{"formula": "HfGeO4", "sg": "P-4m2", "measured": "HfGeO4 (I41/a): volume = 10.34 Å³/atom (diffraction)", "xc": "BLYP", "volume [Å³ per atom]": 11.5}
{"formula": "W2Se3S", "sg": "Cm", "case": "(100) biaxial strain, ε = -3%", "xc": "r²SCAN+rVV10", "volume [Å³ per atom]": 19.3}
{"formula": "Y2GaN3", "sg": "P3m1", "xc": "DFT (r2SCAN)", "volume [Å³ per atom]": 15.9}
{"formula": "cobalt monosilicide (CoSi)", "sg": "F-43m", "xc": "revPBE", "volume [Å³ per atom]": 16.6}
{"formula": "TiWN2", "sg": "P-6m2", "case": "P-6m2 order with 25% unlike pairs", "xc": "DFT (r2SCAN)", "volume [Å³ per atom]": 10.0}
{"formula": "TiCo2Ni", "sg": "P4/mmm", "xc": "MACE-MPA-0 (machine-learned potential)", "volume [Å³ per atom]": 11.8}
{"formula": "NbTaAg2O6", "sg": "R-3", "xc": "DFT (PBEsol)", "volume [Å³ per atom]": 12.0}
{"formula": "Ni3Pt4Fe3Mn2", "sg": "Amm2", "case": "uniaxial strain ∥ [001]: -3%", "xc": "MACE-MPA-0 (machine-learned potential)", "volume [Å³ per atom]": 13.2}
{"formula": "Ga5P4As", "sg": "I-4m2", "xc": "DFT (PBE)", "volume [Å³ per atom]": 21.4}
{"formula": "NiHgNaF6", "sg": "P-31c", "xc": "PBE+U", "volume [Å³ per atom]": 13.9}
{"formula": "NiYKO3", "sg": "Imm2", "xc": "DFT (r2SCAN)", "volume [Å³ per atom]": 12.9}
{"formula": "AlIn5Sb6", "sg": "Cm", "case": "uniaxial strain ∥ [010]: -0.75%", "xc": "PET-OMat-S (machine-learned potential)", "volume [Å³ per atom]": 35.3}
{"formula": "Cd4CuAs3", "sg": "P-6m2", "case": "pressurized to 1.5 GPa", "xc": "PET-OMat-S (machine-learned potential)", "volume [Å³ per atom]": 22.2}
{"formula": "In6SbAs2P3", "sg": "P31m", "xc": "DFT (r2SCAN)", "volume [Å³ per atom]": 28.1}
{"formula": "4H-ZnS", "sg": "P63mc", "measured": "volume = 19.81 Å³/atom (4-layer polytype, diffraction)", "xc": "PET-OMat-S+D3(BJ) (machine-learned potential)", "volume [Å³ per atom]": 19.5}
{"formula": "GaBAs2", "sg": "R3m", "xc": "PBEsol+D3", "volume [Å³ per atom]": 18.1}
{"formula": "Zn3MgSe4", "sg": "Cm", "xc": "DFT (PBE)", "volume [Å³ per atom]": 24.5}
{"formula": "Sn5C3Ge2", "sg": "P3m1", "xc": "SevenNet-l3i5 (machine-learned potential)", "volume [Å³ per atom]": 20.5}
{"formula": "Bi2STe2", "sg": "R3m", "case": "pressurized to 4.5 GPa", "measured": "Bi2STe2 (R-3m) at ambient pressure: volume = 32.48 Å³/atom (diffraction)", "xc": "DFT-LDA", "volume [Å³ per atom]": 27.7}
{"formula": "BiLaK", "sg": "I4/mmm", "xc": "DFT (PBE)", "volume [Å³ per atom]": 42.0}
{"formula": "PbSn4Se5", "sg": "I4/mmm", "case": "-1.2% biaxial strain in the (001) plane", "xc": "DFT (PBEsol)", "volume [Å³ per atom]": 26.1}
{"formula": "ZnMgSeTe", "sg": "Pmm2", "xc": "DFT (r2SCAN)", "volume [Å³ per atom]": 27.6}
{"formula": "palladium diselenide (PdSe2)", "sg": "Pa-3", "measured": "PdSe2 (Pbca): volume = 21.20 Å³/atom (diffraction)", "xc": "PET-OMAD-S (machine-learned potential)", "volume [Å³ per atom]": 19.4}
{"formula": "3R-copper indium oxide", "measured": "volume = 13.60 Å³/atom (diffraction)", "xc": "WC", "volume [Å³ per atom]": 13.7}